Mg7S2Se3Te2 (space group R3m, no. 160), +2% biaxial (0001) strain at constant perpendicular cell length | DD-r2SCANH | computed E_gap: 3.00 eV
Cs2K2BeSb2 (space group R-3m, no. 166) | r2SCAN (remark: doubtful) | harmonic average of the effective mass of holes over crystal directions: 1.436 mₑ
TiSnPtTe6 (space group P3m1, no. 156) | rVV10 | E_f: -0.34 eV atom⁻¹
Rb2Na3LiH6 (space group C2, no. 5) | r2SCAN+D3(BJ) | electron band mass: 0.66 mₑ
ZrIrCu (space group Cmcm, no. 63), external pressure of 15 GPa | r2SCAN | cell volume per atom: 15.3 Å³/atom
magnesium cyanamide (MgCN2) (space group P63/mmc, no. 194) | PBEsol | cell volume per atom: 10.8 Å³/atom
NbW4 (space group I4/m) | MACE-MPA-0 (machine-learned potential) | lowest zone-center optical phonon frequency (negative if imaginary): 144.1 cm-1
vanadium(II) chloride (VCl2) (space group C2/m, no. 12), +4.5% shear deformation between [010] and [001] | rVV10 | total magnetic moment per atom: 0.00 Bohr magnetons per atom
CaSiN2 (space group I-42d) | MS0 | cell volume per atom: 12.1 Å³/atom [lab value: CaSiN2 (Pbca): volume = 12.11 Å³/atom (150 K, diffraction)]
V4MgC2Sb (space group P-6m2, no. 187) | r2SCAN | D_calc: 5.713 g/cc | mean nearest-neighbor separation: 2.253 Å | a: 3.102 Å | c lattice constant: 13.04 Å | avg. NN distance at the Mg site (12 neighbors): 3.063 Å
ScPdCuGe2 (space group I-4m2, no. 119), -3.6% biaxial (001) strain at constant perpendicular cell length | PBEsol (remark: without LO-TO splitting) | ω_max(Γ): 344 cm-1
MgNbVO2F8 (space group Cm), +3.6% uniaxial strain along [100] | rVV10 (remark: without LO-TO splitting) | ω_max(Γ): 1064 cm-1
delafossite YCuO2 (space group R-3m, no. 166) | HSE06 | computed E_gap: 4.09 eV [lab value: YCuO2 (phase not stated): optical gap = 3.5 eV]
Li2MgBr2Cl2 (space group Cmmm) | TM | cell volume per atom: 20.6 Å³/atom
Pd2Au8InSn (space group P-1, no. 2) | SevenNet-l3i5 (machine-learned potential) | isotropic shear modulus μ (Hill approximation): 11.57 GPa | Young's modulus (Voigt–Reuss–Hill average): 33.62 GPa | highest zone-center phonon frequency of the computed cell: 129.6 cm-1 | PdAu4In–PdAu4Sn mixing energy (C2/m endmembers as reference): -0.944 meV atom⁻¹ | Hill-averaged Poisson ratio: 0.453 | isotropic aggregate V_P: 2.961 km s⁻¹
B3P2Sb (space group Imm2) | AFQMC | E_coh per atom: 4.808 eV atom⁻¹
ordered KI0.25Cl0.25Br0.5 (space group I-4, no. 82), +2.25% biaxial (001) strain at constant perpendicular cell length | PBEsol (remark: without LO-TO splitting) | ω_max(Γ): 130 cm-1
Mg2Hg2STe3 (space group Pmm2) | PBEsol | transverse sound velocity v_t of the polycrystalline aggregate: 1.516 km s⁻¹ | Debye temperature from elastic constants: 161.4 K
KMg4SbBi2 (space group P4/mmm, no. 123), [001] axis strained uniaxially by +0.8% | HSE06 | cell volume per atom: 31.7 Å³/atom
ordered Rb1.75Li0.25O (space group P-43m, no. 215) | r2SCAN+rVV10 (remark: doubtful: it includes the strain energy of another functional's geometry) | Li2O–Rb2O mixing energy (Fm-3m endmembers as reference): 156.1 meV atom⁻¹
ordered Sn0.5Ge0.25Si0.25 (space group Pmm2, no. 25) | PET-OMat-S (machine-learned potential) | lowest zone-center optical phonon frequency (negative if imaginary): 58.03 cm-1
MoSi2-type Au2Al, +1% equibiaxial strain in (110) | EAM (force field) | E_strain: 1.826 meV atom⁻¹ | ⟨σ_∥⟩ (tension positive): 1.638 GPa
CaZn2AlSi (space group I-4m2, no. 119) | LDA (remark: without LO-TO splitting) | ω_max(Γ): 279 cm-1
NOClF4 (space group I4cm) | PBEsol+D3(BJ) | cell volume per atom: 12.6 Å³/atom
InScGaAl2N5 (space group Cm) | PET-OMAD-S (machine-learned potential) | E_f: -1.02 eV atom⁻¹
ZrTaHf2 (space group Fm-3m, no. 225) | MACE-MPA-0 (machine-learned potential) (remark: without LO-TO splitting) | ω_max(Γ): 104 cm-1
cubic aluminum phosphide, [111] axis strained uniaxially by +1.2% | PBEsol | cell volume per atom: 20.6 Å³/atom
Ba2CuTeO6 (space group I4/mmm, no. 139) | PBEsol | E_f: -1.85 eV atom⁻¹
W3ZnCd2Al6 (space group Fmmm, no. 69) | PET-OMat-S (machine-learned potential) | isotropic shear modulus μ (Hill approximation): 94.01 GPa | Young's modulus (Voigt–Reuss–Hill average): 228.1 GPa | highest zone-center phonon frequency of the computed cell: 364.1 cm-1 | WZnAl2–WCdAl2 mixing energy (I4/mmm endmembers as reference): 10.64 meV atom⁻¹ | Hill-averaged Poisson ratio: 0.213 | isotropic aggregate V_P: 5.465 km s⁻¹
ordered Ga0.5Al0.5N (space group R3m, no. 160), +2% equibiaxial strain in (10-10) | r2SCAN | relative change in the (10-10) interplanar spacing: -1.176 %
W2OF8 (space group C2/m), +2.4% biaxial strain in the (001) plane | HISS | computed E_gap: 1.64 eV
Ir2CuAl (space group P4/mmm, no. 123) | HSEsol | computed E_gap: 0.00 eV